Relaxed structures from a DFT study of Sb on Mg's site in MgAl2O4 (Fd-3m)

They can include metastable forms and reference structures, such as a clean host or a free molecule. Learned potentials proposed many of the starting structures, and made any amorphous part.

A periodic cell (Al24Mg11O48Sb, charge +3), relaxed in r2SCAN with forces of up to 0.13 eV/Å left:
84
Lattice="-8.0847 -4.0424 4.0424 -4.0424 4.0424 8.0847 -4.0424 8.0847 -4.0424" pbc="T T T"
Al -4.038 5.949 -2.021
O -5.917 6.194 -1.932
O -10.032 3.959 -0.07
O -4.123 6.204 -0.149
O -5.92 7.988 -0.143
Al -2.119 2.014 -0.002
Al -7.982 4.045 -0.004
Al -6.037 6.073 -0.017
O -3.954 1.899 0.117
O -6.139 4.17 0.099
O -7.978 5.956 0.104
Mg -7.078 1.009 1.017
Sb -11.116 5.057 1.006
Mg -7.072 9.094 1.004
O -3.951 0.115 1.902
O -10.217 1.901 1.905
O -2.106 1.894 1.896
O -7.985 4.174 1.89
O -6.135 5.961 1.885
Al -2.115 -0.004 2.015
Al -4.058 2.026 2.024
Al -6.035 4.04 2.019
Al -7.979 6.068 2.013
O -5.963 2.139 2.128
O -4.139 3.925 2.114
O -12.193 3.96 2.091
O -10.028 6.142 2.094
O -8.218 7.947 2.114
O -8.183 -0.144 2.155
Mg -5.051 -0.991 3.009
Mg -9.081 3.036 3.042
Mg -5.034 7.055 3.028
O -9.967 -0.144 3.939
O -4.151 2.129 3.929
O -5.945 3.95 3.92
O -8.226 6.15 3.897
O -10.009 7.947 3.905
O -8.162 -1.944 3.96
Al -8.086 0.103 4.036
Al -6.057 2.047 4.028
Al -4.044 4.034 4.017
Al -8.091 8.052 4.031
Al -12.127 4.045 4.141
O -10.232 4.174 4.138
O -12.019 5.956 4.145
Al -10.11 6.068 4.145
O -6.185 0.095 4.159
O -7.968 1.941 4.154
O -6.176 8.141 4.155
O -7.966 9.985 4.157
Mg -11.105 1.009 5.044
Mg -7.072 5.048 5.051
Mg -11.119 9.094 5.051
O -7.963 0.095 5.937
O -6.182 1.938 5.94
O -7.967 8.141 5.947
O -12.024 4.17 5.984
O -3.918 4.156 5.97
O -10.238 5.961 5.988
Al -6.064 0.103 6.059
Al -8.094 2.047 6.065
Al -10.103 4.04 6.087
Al -12.14 6.073 6.086
Al -6.051 8.049 6.071
O -9.994 2.139 6.159
O -8.202 3.95 6.178
O -5.92 6.145 6.202
O -14.055 6.194 6.205
O -12.266 7.988 6.203
Mg -9.113 -0.991 7.072
Mg -5.065 3.021 7.057
Mg -9.094 7.055 7.089
O -8.193 2.129 7.972
O -10.008 3.925 7.984
O -12.271 6.204 8
Al -10.098 2.026 8.064
Al -8.105 4.034 8.078
Al -14.144 5.95 8.085
O -10.22 0.115 8.172
O -12.005 1.899 8.168
O -6.152 4.157 8.204
Al -10.107 -0.004 10.008
O -10.226 1.894 10.016
Al -12.124 2.014 10.003

A periodic cell (Al24Mg11O48Sb, charge +1), relaxed in r2SCAN:
84
Lattice="-8.0847 -4.0424 4.0424 -4.0424 4.0424 8.0847 -4.0424 8.0847 -4.0424" pbc="T T T"
Al -4.069 6 -2.006
O -5.982 6.152 -1.901
O -9.921 3.85 -0.201
O -4.168 6.151 -0.095
O -5.982 7.956 -0.095
Al -2.09 2.035 -0.022
Al -8.028 4.016 -0.024
Al -6.073 6.053 0.002
O -3.957 1.904 0.109
O -6.164 4.143 0.112
O -7.994 5.937 0.115
Mg -7.063 1.005 1
Sb -11.121 5.044 1.007
Mg -7.088 9.096 1.002
O -3.959 0.107 1.905
O -10.232 1.921 1.895
O -2.133 1.899 1.901
O -7.988 4.153 1.899
O -6.164 5.941 1.911
Al -2.093 -0.022 2.037
Al -4.056 2.02 2.021
Al -6.066 4.031 2.024
Al -8.03 6.074 2.036
O -8.21 -0.094 2.106
O -5.964 2.126 2.131
O -4.159 3.92 2.128
O -8.185 7.987 2.137
O -12.328 3.85 2.207
O -9.927 6.248 2.202
Mg -5.061 -1.015 3.027
Mg -9.1 3.026 3.028
Mg -5.057 7.067 3.027
O -8.276 -1.834 3.852
O -10.021 -0.093 3.918
O -4.16 2.127 3.928
O -5.957 3.93 3.928
O -8.186 6.175 3.942
O -9.99 7.987 3.943
Al -8.109 0.06 4.019
Al -6.066 2.024 4.035
Al -4.052 4.034 4.03
Al -8.088 8.083 4.04
Al -12.152 4.016 4.099
O -10.229 4.153 4.14
O -12.013 5.937 4.134
Al -10.092 6.074 4.099
O -6.18 8.178 4.146
O -6.186 0.101 4.155
O -7.978 1.927 4.15
O -7.972 10.004 4.156
Mg -7.081 5.038 5.047
Mg -11.126 9.096 5.041
Mg -11.128 1.005 5.065
O -7.973 0.102 5.941
O -6.181 1.927 5.947
O -7.982 8.178 5.948
O -12.016 4.143 5.964
O -3.928 4.155 5.953
O -10.217 5.941 5.964
Al -6.052 0.06 6.076
Al -8.093 2.024 6.062
Al -10.104 4.031 6.062
Al -12.126 6.053 6.055
O -14.029 6.151 6.145
O -12.222 7.956 6.146
Al -6.072 8.085 6.055
O -9.996 2.126 6.164
O -8.199 3.93 6.172
O -5.975 6.177 6.153
Mg -9.101 -1.015 7.067
Mg -5.06 3.032 7.067
Mg -9.1 7.067 7.071
O -8.2 2.127 7.968
O -9.999 3.92 7.969
O -12.223 6.151 7.959
Al -10.107 2.02 8.072
Al -8.097 4.034 8.076
Al -14.134 6 8.059
O -10.222 0.107 8.169
O -12.019 1.904 8.17
O -6.175 4.155 8.2
Al -10.091 -0.023 10.035
O -10.227 1.899 9.995
Al -12.149 2.035 10.038

A periodic cell (Al24Mg11O48Sb, charge -1), relaxed in r2SCAN with forces of up to 0.31 eV/Å left:
84
Lattice="-8.0847 -4.0424 4.0424 -4.0424 4.0424 8.0847 -4.0424 8.0847 -4.0424" pbc="T T T"
Al -4.076 5.995 -1.989
O -6.015 6.124 -1.877
O -9.849 3.796 -0.307
O -4.177 6.131 -0.062
O -6.014 7.939 -0.056
Al -2.024 2.042 -0.017
Al -8.012 3.998 -0.03
Al -6.079 6.052 0.011
O -3.942 1.903 0.12
O -6.141 4.146 0.099
O -7.996 5.925 0.13
Mg -7.045 1.022 1.011
Mg -7.09 9.113 0.994
Sb -10.855 4.763 1.267
O -3.971 0.091 1.932
O -10.237 1.821 1.886
O -2.157 1.897 1.922
O -7.871 4.144 1.905
O -6.151 5.96 1.915
O -8.219 -0.06 2.045
Al -4.043 2.019 2.026
Al -6.032 4.045 2.018
Al -8.034 6.085 2.045
Al -2.096 -0.026 2.051
O -5.933 2.139 2.123
O -4.141 3.934 2.133
O -8.161 8.03 2.145
O -9.894 6.375 2.229
O -12.429 3.796 2.274
Mg -9.203 3.126 2.92
Mg -5.048 7.067 3.045
Mg -5.107 -1.038 3.072
O -8.345 -1.728 3.777
O -10.077 -0.06 3.903
O -4.158 2.142 3.925
O -5.935 3.943 3.925
O -8.175 6.181 3.948
Al -8.126 0.046 3.996
Al -6.082 2.049 4.025
Al -4.032 4.041 4.036
O -9.977 8.03 3.961
Al -8.089 8.104 4.034
O -6.184 0.165 4.144
O -8.005 1.967 4.118
Al -12.153 3.998 4.11
O -11.993 5.925 4.127
Al -10.078 6.086 4.089
O -6.192 8.174 4.117
O -7.963 10.018 4.16
O -10.218 4.144 4.252
Mg -7.09 5.021 5.032
Mg -11.129 9.112 5.033
Mg -11.111 1.022 5.077
O -7.978 0.165 5.938
O -3.909 4.148 5.923
O -8.006 8.174 5.931
Al -8.098 2.049 6.04
O -6.171 1.969 5.951
O -12.023 4.145 5.982
O -10.207 5.96 5.972
Al -12.112 6.052 6.044
Al -6.078 8.061 6.044
Al -6.054 0.089 6.067
Al -10.104 4.045 6.091
O -14 6.124 6.109
O -6.013 6.176 6.109
O -12.179 7.939 6.109
O -10 2.139 6.19
O -8.197 3.943 6.187
Mg -9.05 -1.039 7.014
Mg -5.021 3.091 7.1
Mg -9.077 7.066 7.075
O -12.185 6.13 7.946
O -8.197 2.141 7.964
O -9.989 3.934 7.981
Al -14.112 5.994 8.047
Al -10.096 2.019 8.08
Al -8.086 4.041 8.09
O -10.19 0.091 8.151
O -12.002 1.903 8.18
O -6.199 4.148 8.213
Al -10.072 -0.026 10.027
O -10.2 1.898 9.965
Al -12.139 2.043 10.098

A periodic cell (Al24Mg11O48Sb, atomic moments summing to 0.6 μB), relaxed in r2SCAN with forces of up to 0.31 eV/Å left:
84
Lattice="-8.0847 -4.0424 4.0424 -4.0424 4.0424 8.0847 -4.0424 8.0847 -4.0424" pbc="T T T"
Al -4.084 5.995 -1.998
O -6.01 6.129 -1.887
O -9.892 3.823 -0.294
O -4.179 6.139 -0.082
O -6.011 7.942 -0.072
Al -2.037 2.023 -0.007
Al -8.026 4.007 -0.041
Al -6.085 6.05 0.006
O -3.946 1.903 0.111
O -6.161 4.143 0.104
O -8.004 5.931 0.119
Mg -7.064 1.006 1.008
Mg -7.099 9.111 0.989
Sb -10.92 4.828 1.208
O -3.984 0.099 1.915
O -10.237 1.877 1.891
O -2.159 1.892 1.918
O -7.948 4.155 1.895
O -6.167 5.951 1.912
Al -2.119 -0.03 2.044
Al -4.059 2.022 2.017
Al -6.061 4.039 2.017
Al -8.036 6.093 2.04
O -8.21 -0.091 2.094
O -5.961 2.136 2.12
O -4.161 3.929 2.124
O -8.169 8.019 2.146
O -12.422 3.823 2.236
O -9.914 6.348 2.214
Mg -5.096 -1.029 3.048
Mg -9.145 3.064 2.983
Mg -5.055 7.064 3.036
O -8.274 -1.823 3.853
O -10.034 -0.092 3.918
O -4.171 2.138 3.92
O -5.958 3.94 3.92
O -8.181 6.181 3.947
Al -8.106 0.026 4.022
Al -6.084 2.039 4.025
Al -4.051 4.04 4.027
O -9.982 8.019 3.959
Al -8.087 8.094 4.041
O -7.998 1.939 4.13
Al -12.169 4.007 4.102
O -12.008 5.931 4.124
Al -10.088 6.093 4.091
O -6.184 8.175 4.139
O -6.181 0.14 4.153
O -10.233 4.155 4.179
O -7.968 10.015 4.159
Mg -7.082 5.037 5.046
Mg -11.139 9.111 5.028
Mg -11.12 1.006 5.064
O -7.974 0.14 5.947
O -6.182 1.96 5.946
O -3.92 4.141 5.928
O -7.989 8.174 5.944
Al -8.103 2.039 6.044
O -12.024 4.143 5.967
O -10.216 5.951 5.961
Al -12.122 6.05 6.043
Al -6.052 0.092 6.075
Al -10.111 4.039 6.067
O -14.015 6.129 6.118
O -5.982 6.17 6.146
O -12.2 7.942 6.117
Al -6.07 8.069 6.058
O -10.007 2.136 6.167
O -8.207 3.94 6.17
Mg -9.08 -1.029 7.032
Mg -5.045 3.062 7.083
Mg -9.091 7.064 7.073
O -12.21 6.139 7.949
O -8.208 2.138 7.956
O -10.004 3.93 7.967
Al -14.125 5.995 8.044
O -10.213 0.099 8.144
Al -10.111 2.022 8.069
Al -8.101 4.04 8.077
O -12.017 1.903 8.182
O -6.2 4.14 8.208
Al -10.084 -0.03 10.009
O -10.21 1.892 9.969
Al -12.135 2.023 10.091

A periodic cell (Al24Mg11O48Sb, charge +2, atomic moments summing to 0.9 μB), relaxed in r2SCAN with forces of up to 0.19 eV/Å left:
84
Lattice="-8.0847 -4.0424 4.0424 -4.0424 4.0424 8.0847 -4.0424 8.0847 -4.0424" pbc="T T T"
Al -4.047 5.984 -2.015
O -5.943 6.176 -1.915
O -9.979 3.909 -0.131
O -4.142 6.181 -0.123
O -5.944 7.974 -0.121
Al -2.095 2.024 -0.011
Al -8.009 4.034 -0.01
Al -6.052 6.064 -0.006
O -3.947 1.903 0.113
O -6.153 4.157 0.105
O -7.983 5.951 0.109
Mg -7.07 1.009 1.009
Sb -11.114 5.056 1.009
Mg -7.073 9.095 1.004
O -3.946 0.113 1.904
O -10.218 1.914 1.904
O -2.117 1.899 1.899
O -7.983 4.164 1.898
O -6.151 5.953 1.899
Al -2.093 -0.01 2.024
Al -4.054 2.025 2.023
Al -6.046 4.036 2.022
Al -8.006 6.072 2.025
O -8.193 -0.119 2.133
O -5.96 2.133 2.13
O -12.253 3.909 2.143
O -4.144 3.924 2.121
O -8.196 7.97 2.128
O -9.971 6.198 2.151
Mg -5.051 -0.999 3.015
Mg -9.083 3.031 3.04
Mg -5.041 7.062 3.028
O -8.213 -1.895 3.91
O -9.989 -0.119 3.929
O -4.151 2.128 3.93
O -5.948 3.941 3.925
O -8.201 6.167 3.922
O -9.994 7.969 3.926
Al -8.092 0.074 4.031
Al -6.058 2.036 4.032
Al -4.045 4.035 4.024
Al -8.083 8.072 4.039
Al -12.132 4.034 4.114
O -10.225 4.164 4.14
O -12.013 5.951 4.14
Al -10.097 6.072 4.116
O -6.181 0.1 4.157
O -7.969 1.927 4.154
O -6.171 8.166 4.151
O -7.967 9.998 4.156
Mg -11.118 9.095 5.05
Mg -11.114 1.009 5.053
Mg -7.072 5.045 5.051
O -7.965 0.1 5.941
O -6.178 1.928 5.944
O -12.017 4.157 5.97
O -3.922 4.156 5.961
O -10.223 5.953 5.972
O -7.971 8.166 5.951
Al -6.054 0.076 6.068
Al -8.091 2.036 6.065
Al -10.101 4.036 6.077
Al -12.128 6.064 6.07
Al -6.059 8.07 6.063
O -9.993 2.133 6.162
O -8.198 3.941 6.174
O -14.038 6.176 6.179
O -5.944 6.163 6.179
O -12.243 7.974 6.179
Mg -9.107 -0.998 7.072
Mg -5.062 3.026 7.06
Mg -9.094 7.063 7.081
O -8.193 2.128 7.972
O -10.002 3.925 7.978
O -12.246 6.181 7.98
Al -10.099 2.025 8.068
Al -8.099 4.035 8.077
Al -14.137 5.984 8.076
O -10.218 0.113 8.177
O -12.01 1.903 8.176
O -6.162 4.156 8.201
Al -10.098 -0.01 10.029
O -10.223 1.899 10.006
Al -12.133 2.024 10.028

A periodic cell (Al24Mg11O48Sb, charge +1), relaxed in r2SCAN with forces of up to 0.16 eV/Å left:
84
Lattice="-8.0847 -4.0424 4.0424 -4.0424 4.0424 8.0847 -4.0424 8.0847 -4.0424" pbc="T T T"
Al -4.052 5.985 -2.019
O -5.973 6.125 -1.914
O -9.91 3.836 -0.252
O -4.148 6.139 -0.115
O -5.971 7.937 -0.108
Al -2.064 2.006 -0.027
Al -8.019 4.002 -0.046
Al -6.059 6.038 -0.017
O -3.936 1.892 0.088
O -6.157 4.129 0.095
O -7.981 5.926 0.098
Mg -7.05 0.986 0.99
Sb -11.058 5.004 1.035
Mg -7.068 9.087 0.978
O -3.944 0.092 1.887
O -10.204 1.904 1.887
O -2.122 1.883 1.885
O -7.976 4.147 1.88
O -6.148 5.93 1.891
Al -2.083 -0.045 2.022
Al -4.042 2.009 1.999
Al -6.051 4.02 2.004
Al -8.01 6.074 2.021
O -8.176 -0.126 2.114
O -5.948 2.116 2.113
O -4.142 3.91 2.106
O -8.147 7.99 2.132
O -12.346 3.834 2.179
O -9.9 6.288 2.193
Mg -5.046 -1.025 3.01
Mg -9.077 3.02 3.013
Mg -5.036 7.055 3.005
O -8.216 -1.898 3.879
O -9.979 -0.128 3.917
O -4.143 2.117 3.905
O -5.939 3.92 3.908
O -8.161 6.165 3.93
O -9.96 7.991 3.944
Al -8.075 0.04 4.019
Al -6.047 2.015 4.018
Al -4.033 4.021 4.009
Al -8.061 8.07 4.032
O -6.161 0.097 4.141
O -7.957 1.91 4.132
Al -12.138 4.005 4.074
O -10.212 4.147 4.112
O -11.994 5.926 4.111
Al -10.071 6.074 4.082
O -6.147 8.166 4.142
O -7.944 9.991 4.145
Mg -11.105 0.987 5.039
Mg -7.056 5.029 5.037
Mg -11.115 9.084 5.023
O -7.949 0.097 5.929
O -6.159 1.917 5.933
O -11.998 4.13 5.938
O -3.908 4.136 5.931
O -10.201 5.927 5.943
O -7.95 8.161 5.945
Al -8.075 2.014 6.043
Al -10.088 4.018 6.038
Al -12.107 6.038 6.033
Al -6.02 0.06 6.071
O -9.98 2.114 6.141
O -8.184 3.918 6.149
O -14.004 6.126 6.121
O -12.198 7.936 6.123
O -5.936 6.151 6.156
Mg -9.084 -1.029 7.041
Mg -5.038 3.016 7.055
Mg -9.09 7.055 7.053
O -8.186 2.117 7.947
O -9.986 3.909 7.95
O -12.203 6.134 7.945
Al -10.091 2.007 8.049
Al -14.108 5.988 8.04
O -10.202 0.091 8.147
Al -8.084 4.023 8.055
O -12.002 1.889 8.158
O -6.164 4.135 8.181
Al -10.066 -0.046 10.008
O -10.206 1.883 9.972
Al -12.12 2.009 10.027
Al -14.128 4.026 10.093

A periodic cell (Al52Mg25O104Sb, charge +3), relaxed in r2SCAN:
182
Lattice="12.1271 4.0424 0 4.0424 0 12.1271 0 -12.1271 4.0424" pbc="T T T"
Mg 9.106 1.007 1.006
O 10.015 -2.155 1.925
O 1.901 -2.117 1.897
O 4.139 0.116 1.9
O 12.244 0.078 1.904
Al 2.035 -4.073 2.028
Al 8.098 -2.032 2.031
Al 6.106 -0.018 2.032
Al 12.127 1.915 2.022
O 3.928 -4.154 2.131
O 6.18 -1.913 2.13
O 8.001 -0.116 2.133
O 10.252 2.164 2.111
Mg 7.05 -5.048 3.027
Mg 11.106 -1.014 3.033
Mg 3.057 -1.038 3.056
O 6.159 -8.206 3.936
O 3.926 -5.956 3.936
O 2.13 -4.14 3.926
O 7.987 -1.912 3.935
O 6.182 -0.106 3.925
O 12.04 2.164 3.898
Al 8.057 -8.091 4.033
Al 10.001 -6.061 4.044
Al 2.034 -6.037 4.04
O 12.054 -5.989 3.968
O 10.251 -4.187 3.955
Al 4.053 -4.041 4.048
Al 12.126 -3.94 4.045
Al 6.075 -2.026 4.048
Al 8.1 0 4.04
Al 10.111 2.022 4.044
O 1.897 0.12 4.134
O 10.017 0.128 4.144
O 8.218 1.922 4.136
O 4.136 -10.233 4.164
O 1.901 -7.996 4.169
O 10.018 -7.962 4.165
O 8.165 -6.175 4.159
O 5.955 -3.933 4.157
O 4.164 -2.135 4.157
O 12.243 -2.105 4.162
Mg 5.055 1.003 5.045
Sb 1.013 -11.119 5.053
Mg 5.048 -7.073 5.054
Mg 9.095 -3.035 5.057
Mg 13.139 1.015 5.058
O 5.984 -10.226 5.949
O 8.168 -7.969 5.95
O 10.014 -6.182 5.946
O 12.246 -3.951 5.949
O 8.209 0.122 5.94
O 10.012 1.928 5.94
O 1.907 -6.145 5.955
O 4.151 -3.93 5.955
O 5.958 -2.129 5.954
Al 4.148 -10.11 6.066
O 2.096 -10.034 6.14
O 12.054 -8.161 6.139
Al 10.004 -8.085 6.066
Al 2.022 -7.982 6.07
Al 8.051 -6.049 6.08
Al 6.059 -4.037 6.068
Al 4.05 -2.029 6.063
Al 12.113 -1.988 6.082
Al 10.111 0.01 6.066
Al 14.153 4.029 6.094
O 3.898 -8.232 6.154
O 6.16 -5.953 6.178
O 7.978 -4.154 6.18
O 2.13 -1.905 6.175
O 10.216 -1.911 6.173
O 3.925 -0.11 6.162
O 12.016 -0.097 6.178
Mg 7.092 -1.011 7.044
Mg 7.077 -9.098 7.087
Mg 3.038 -5.03 7.083
Mg 11.083 -5.021 7.11
O 3.898 -10.02 7.94
O 2.109 -8.232 7.944
O 10.25 -8.175 7.941
O 7.974 -5.958 7.976
O 6.169 -4.154 7.98
O 3.936 -1.907 7.977
O 12.013 -1.915 7.976
O 10.212 -0.106 7.977
Al 4.041 -8.087 8.082
Al 6.053 -6.065 8.083
Al 8.071 -4.036 8.097
Al 10.096 -2.008 8.094
Al 4.039 -0.015 8.058
Al 12.126 0.004 8.094
Al 14.146 2.01 8.09
Al 2.021 -10.106 8.19
Al 12.124 -8.087 8.192
O 5.936 -7.987 8.176
O 4.134 -6.191 8.182
O 12.244 -6.184 8.181
O 9.977 -3.914 8.216
O 8.179 -2.115 8.211
O 5.956 0.112 8.162
O 14.037 0.107 8.198
O 12.239 1.911 8.201
Mg 9.097 -7.073 9.098
Mg 5.052 -3.033 9.096
Mg 13.135 -3.031 9.095
Mg 9.097 1.012 9.097
O 4.14 -7.995 9.975
O 12.238 -7.972 10.028
O 5.94 -6.19 9.983
O 14.031 -6.181 10.025
O 8.177 -3.92 10.014
O 9.982 -2.117 10.016
Al 6.071 -0.004 9.999
O 4.169 0.119 10.015
O 12.239 0.104 10.001
O 14.037 1.898 9.995
Al 8.095 -10.1 10.095
Al 6.062 -8.091 10.093
Al 4.035 -6.077 10.098
Al 12.111 -6.051 10.142
Al 10.099 -4.034 10.122
Al 8.086 -2.023 10.108
Al 14.146 -0.013 10.104
Al 12.131 2.013 10.102
O 6.178 -9.998 10.192
O 7.975 -8.195 10.207
O 10.216 -5.951 10.216
O 3.937 -4.16 10.217
O 12.021 -4.153 10.219
O 6.155 -1.879 10.249
O 14.257 -1.924 10.218
O 10.216 2.126 10.223
O 7.944 -0.092 10.251
Mg 3.032 -9.086 11.117
Mg 11.11 -9.103 11.143
Mg 7.073 -5.087 11.101
Mg 11.15 -1.03 11.12
Mg 15.137 3.005 11.093
O 7.975 -10.001 12.012
O 6.168 -8.206 12.01
O 14.267 -8.195 12.033
O 3.933 -5.98 12.014
O 12.016 -5.953 12.033
O 10.216 -4.15 12.024
O 7.942 -1.881 12.039
O 14.267 -0.12 12.024
O 12.032 2.138 12.021
Al 6.081 -10.099 12.088
Al 8.089 -8.083 12.118
Al 10.1 -6.063 12.135
Al 4.034 -4.084 12.111
Al 12.127 -4.048 12.14
Al 6.067 -2.132 12.122
Al 14.154 -2.037 12.131
O 6.139 -0.077 12.053
Al 8.194 -0.008 12.126
Al 10.135 2.023 12.116
O 4.161 -10.224 12.209
O 9.995 -7.974 12.238
O 8.192 -6.177 12.236
O 5.951 -3.969 12.238
O 4.165 -2.121 12.246
O 10.032 0.107 12.242
O 14.05 -3.953 12.258
O 12.253 -2.147 12.253
Mg 5.059 -7.086 13.137
Mg 13.135 -7.077 13.145
Mg 9.096 -3.034 13.142
Al 4.045 -10.107 14.045
O 8.198 -7.974 14.028
O 9.992 -6.177 14.042
O 5.947 -10.229 14.054
Al 10.104 -8.084 14.141
Al 8.091 -6.068 14.144
O 12.253 -3.949 14.058
Al 14.149 -4.048 14.152
O 3.955 -8.232 14.295
O 12.019 -8.195 14.268
O 6.172 -5.969 14.268
O 14.295 -5.976 14.295
Mg 7.1 -9.073 15.136

A periodic cell (Al52Mg25O104Sb, charge +1), relaxed in r2SCAN:
182
Lattice="12.1271 4.0424 0 4.0424 0 12.1271 0 -12.1271 4.0424" pbc="T T T"
Mg 9.079 1.001 1.005
O 1.904 -2.123 1.904
O 9.986 -2.122 1.905
O 4.143 0.119 1.902
O 12.237 0.092 1.909
Al 2.027 -4.049 2.025
Al 8.077 -2.017 2.018
Al 6.07 -0.005 2.027
Al 12.104 1.956 2.043
O 3.931 -4.15 2.131
O 6.165 -1.908 2.13
O 7.969 -0.111 2.135
O 10.191 2.109 2.142
Mg 7.065 -5.043 3.023
Mg 3.043 -1.02 3.041
Mg 11.099 -1.008 3.032
O 6.169 -8.196 3.93
O 3.931 -5.952 3.931
O 11.938 -5.872 3.852
O 2.132 -4.148 3.929
O 10.193 -4.128 3.919
O 7.966 -1.909 3.931
O 6.165 -0.109 3.932
Al 8.075 -8.088 4.034
Al 2.028 -6.053 4.037
Al 10.039 -6.04 4.019
Al 4.045 -4.042 4.044
Al 12.105 -3.974 4.019
Al 6.061 -2.022 4.043
Al 8.077 -0.003 4.048
O 12.004 2.108 3.955
O 1.904 0.117 4.146
Al 10.089 2.007 4.058
O 4.145 -10.221 4.158
O 1.905 -7.979 4.158
O 10.002 -7.966 4.157
O 8.174 -6.172 4.15
O 5.952 -3.932 4.152
O 4.153 -2.134 4.156
O 12.238 -2.11 4.152
O 9.987 0.104 4.16
O 8.185 1.906 4.161
Mg 5.065 -7.06 5.047
Sb 1.011 -11.117 5.053
Mg 9.082 -3.018 5.055
Mg 5.063 1.008 5.067
Mg 13.142 0.999 5.065
O 10.002 -6.18 5.944
O 12.245 -3.937 5.945
O 5.971 -10.215 5.952
O 8.174 -7.973 5.95
O 1.912 -6.152 5.952
O 4.152 -3.932 5.954
O 5.953 -2.132 5.953
O 8.19 0.108 5.957
O 9.988 1.906 5.963
Al 4.108 -10.082 6.084
Al 10.038 -8.106 6.084
Al 2.043 -8.016 6.085
Al 8.074 -6.056 6.067
Al 6.064 -4.041 6.062
Al 4.044 -2.024 6.064
Al 12.122 -2.01 6.069
Al 2.025 -0.006 6.072
Al 10.102 -0.003 6.068
O 3.955 -8.17 6.185
O 6.174 -5.948 6.174
O 7.978 -4.153 6.169
O 2.13 -1.909 6.172
O 10.218 -1.914 6.171
O 3.929 -0.111 6.171
O 12.015 -0.11 6.176
O 2.21 -9.913 6.252
O 11.934 -8.275 6.256
Mg 7.073 -9.094 7.09
Mg 3.038 -5.043 7.082
Mg 11.108 -5.044 7.081
Mg 7.079 -1.02 7.067
O 3.954 -9.983 7.996
O 2.142 -8.171 7.997
O 10.19 -8.207 7.997
O 7.979 -5.954 7.97
O 6.178 -4.152 7.97
O 3.932 -1.909 7.974
O 12.02 -1.913 7.972
O 10.218 -0.114 7.973
Al 4.057 -8.067 8.099
Al 6.067 -6.057 8.087
Al 8.087 -4.044 8.079
Al 10.109 -2.023 8.082
Al 4.037 -0.005 8.075
Al 12.127 0.001 8.084
Al 14.145 2.02 8.083
Al 2.042 -10.084 8.15
Al 12.103 -8.107 8.151
O 5.961 -7.966 8.202
O 4.158 -6.162 8.2
O 12.243 -6.181 8.188
O 9.996 -3.932 8.193
O 8.201 -2.136 8.186
O 5.953 0.112 8.174
O 14.038 0.113 8.193
O 12.235 1.912 8.193
Mg 9.082 -7.069 9.107
Mg 5.05 -3.042 9.081
Mg 13.134 -3.017 9.107
Mg 9.108 1.015 9.082
O 4.157 -7.964 10.003
O 12.236 -7.975 10.015
O 5.956 -6.168 9.999
O 14.037 -6.174 10.015
O 8.199 -3.94 9.988
O 10.004 -2.137 9.989
Al 6.086 -0.021 10.038
O 4.159 0.117 10.002
O 12.236 0.112 9.993
O 14.034 1.911 9.991
Al 8.08 -10.107 10.113
Al 6.066 -8.077 10.112
Al 4.043 -6.055 10.107
Al 12.12 -6.058 10.115
Al 10.107 -4.045 10.102
Al 8.1 -2.036 10.089
Al 14.146 0.003 10.103
Al 12.125 2.021 10.1
O 6.174 -9.99 10.22
O 7.973 -8.194 10.224
O 10.217 -5.956 10.212
O 12.018 -4.154 10.21
O 3.933 -4.143 10.217
O 6.186 -1.933 10.192
O 14.258 -1.901 10.216
O 7.998 -0.121 10.192
O 10.215 2.133 10.215
Mg 3.03 -9.077 11.116
Mg 11.107 -9.102 11.124
Mg 7.084 -5.058 11.111
Mg 11.122 -1.015 11.105
Mg 15.148 3.022 11.106
O 6.255 -0.189 11.933
O 7.972 -9.995 12.023
O 6.172 -8.193 12.023
O 14.26 -8.195 12.019
O 12.013 -5.95 12.015
O 3.927 -5.947 12.014
O 10.216 -4.155 12.011
O 7.997 -1.933 12.004
O 14.257 -0.102 12.016
O 12.019 2.136 12.013
Al 6.069 -10.097 12.119
Al 8.085 -8.082 12.128
Al 10.105 -6.063 12.126
Al 4.034 -4.048 12.12
Al 12.121 -4.037 12.122
Al 6.085 -2.087 12.104
Al 14.142 -2.013 12.123
Al 8.151 -0.021 12.103
O 4.152 -10.215 12.218
O 9.996 -7.973 12.238
O 8.196 -6.172 12.237
O 5.953 -3.95 12.237
O 14.03 -3.923 12.229
O 4.159 -2.123 12.245
O 12.232 -2.126 12.233
O 10.015 0.113 12.236
Mg 5.056 -7.057 13.126
Mg 13.125 -7.077 13.125
Mg 9.106 -3.044 13.139
O 5.945 -10.222 14.045
O 8.197 -7.969 14.035
O 9.996 -6.171 14.037
O 12.226 -3.925 14.031
Al 4.02 -10.083 14.082
Al 10.106 -8.081 14.144
Al 8.088 -6.061 14.146
Al 14.132 -4.026 14.132
O 3.92 -8.17 14.235
O 14.235 -5.94 14.235
O 12.017 -8.193 14.258
O 6.175 -5.954 14.26
Mg 7.083 -9.083 15.147
Al 10.114 -10.1 16.161
